* B<sub>4</sub>N<sub>3</sub>P (Pmm2): GFN1-xTB (tight binding) lowest zone-centre optic mode frequency (negative when imaginary) -309.9 cm^-1
* Pt2Mo-type Ni<sub>2</sub>V (Immm), uniaxial strain ∥ [100]: +3%: GGA-PBEsol maximum distance from V to its first-shell neighbors 2.572 Å, average transverse strain -1.040 %
* Co<sub>3</sub>RuGeSi<sub>3</sub> (R3), (0001)-plane biaxial strain: +1.5%, cell clamped out of plane: GGA-PBEsol DOS within ~0.2 eV of E<sub>F</sub> 0.620 states/eV per atom, degree of spin polarisation around E<sub>F</sub> -47.60 %, largest on-site spin moment 0.281 μ_B, E<sub>strain</sub> 7.700 meV/atom, ⟨σ<sub>∥</sub>⟩ (tension positive) 6.856 GPa
* ScB<sub>2</sub>N<sub>3</sub> (Cm): PBE+D3(BJ) computed bandgap 0.27 eV
* ordered Ba<sub>0.5</sub>Sr<sub>0.5</sub>Hf<sub>0.5</sub>Ti<sub>0.5</sub>O<sub>3</sub> (P4/nmm), -0.75% equibiaxial strain in (001): GGA-PBE cell volume per atom 13.5 Å³ per atom
* Nb<sub>2</sub>TiN<sub>3</sub> (I4/mmm), uniaxial strain ∥ [110]: +1%: GGA-PBE cell volume per atom 10.5 Å³ per atom
* GeSi3O8 (C2/m): GGA-PBE computed bandgap 3.76 eV
* NaZnP (P4/nmm), +1.5% uniaxial strain along [001]: PBE+D3 E<sub>strain</sub> 0.747 meV/atom, uniaxial stress (+ tensile, − compressive) 1.065 GPa
* HfSi<sub>4</sub>C<sub>5</sub> (I-4m2): GGA-PBEsol lowest zone-centre optic mode frequency (negative when imaginary) 94.89 cm^-1
* 2H-InCuO<sub>2</sub>, -2.4% equibiaxial strain in (0001): PBE0 computed E<sub>g</sub> (direct) 3.473 eV
* BiInCs<sub>2</sub>Cl<sub>6</sub> (P4/mmm), [110]–[001] shear strain: +1.5%: DFT-LDA τ 0.028 GPa
* SnCdCu<sub>2</sub>O<sub>4</sub> (P-3m1), +1% equibiaxial strain in (10-10): MACE-MPA-0 (machine-learned potential) cell volume per atom 15.1 Å³ per atom
* ordered Cd<sub>0.5</sub>Zn<sub>0.5</sub>S (Ima2), -4.5% equibiaxial strain in (100): Stillinger-Weber (force field) E<sub>strain</sub> 44.24 meV/atom, ⟨σ<sub>∥</sub>⟩ (tension positive) -7.637 GPa
* RuNbSr<sub>2</sub>O<sub>6</sub> (I4/m): optB86b-vdW (remark: doubtful: it includes the strain energy of another functional's geometry) heat of formation -2.70 eV atom⁻¹
* NiCo<sub>2</sub>Ir (P4/mmm): MACE-MPA-0 (machine-learned potential) elastic constant C<sub>44</sub> 155.2 GPa, Voigt-Reuss-Hill Poisson ratio ν<sub>VRH</sub> 0.265, polycrystalline longitudinal elastic wave velocity v<sub>l</sub> 5.623 km/s, S-wave velocity of the polycrystalline material 3.180 km/s, θ<sub>D</sub> from the mean sound velocity 458.9 K
* ScGaN2 (Pna21): PET-OMAD-S (machine-learned potential) cell volume per atom 12.6 Å³ per atom
* SnS, sheet, on the lattice of PbS: GGA-PBEsol E<sub>vac</sub> − E<sub>VBM</sub> 4.65 eV
* ordered Mg<sub>0.75</sub>Zn<sub>0.25</sub>O (Pm-3m), ε = +1% along [110], all other strain components zero: GW (G0W0@PBE) computed E<sub>g</sub> (direct) 5.005 eV
* α-CaF<sub>2</sub>: DFT-LDA bulk modulus 102 GPa; vs lab value: bulk modulus = 84.5 GPa (298 K, ultrasonic pulse superposition)
* GaS, 2D sheet, using the GaSe cell parameters: GGA-PBE average distance from each atom to its closest neighbor 2.424 Å, distance between the outermost atomic planes 4.499 Å, mean S-site bond distance (CN = 3) 2.424 Å
* Ga<sub>6</sub>P<sub>5</sub>As (P3m1), [0001]–[1-100] shear strain: +4.5%: r2SCAN meta-GGA lowest zone-centre optic mode frequency (negative when imaginary) 47.18 cm^-1, relative permittivity ε<sub>r</sub> (electronic contribution, averaged over directions) 9.498, direction-averaged n(0) 3.082
* ordered Hf<sub>0.5</sub>Ti<sub>0.5</sub>N (Pmmn), +1.5% equibiaxial strain in (001): PET-OMat-S (machine-learned potential) E<sub>strain</sub> 7.528 meV/atom, ⟨σ<sub>∥</sub>⟩ (tension positive) 7.320 GPa
* AlRhTi (P3m1): GGA-PBE (remark: doubtful: differences from other cells or methods may come from unequal k-meshes, smearings or other settings) Voigt–Reuss–Hill shear modulus 44.36 GPa, VRH Young's modulus 119.9 GPa, elastic constant C<sub>11</sub> 206.2 GPa, elastic constant C<sub>12</sub> 62.60 GPa, elastic constant C<sub>13</sub> 108.3 GPa, elastic constant C<sub>33</sub> 275.8 GPa
* ordered In<sub>0.4</sub>Ga<sub>0.4</sub>Al<sub>0.2</sub>N (C222<sub>1</sub>), uniaxial strain ∥ [010]: +1%: GFN1-xTB (tight binding) E<sub>strain</sub> 0.348 meV/atom, uniaxial stress (+ tensile, − compressive) 0.763 GPa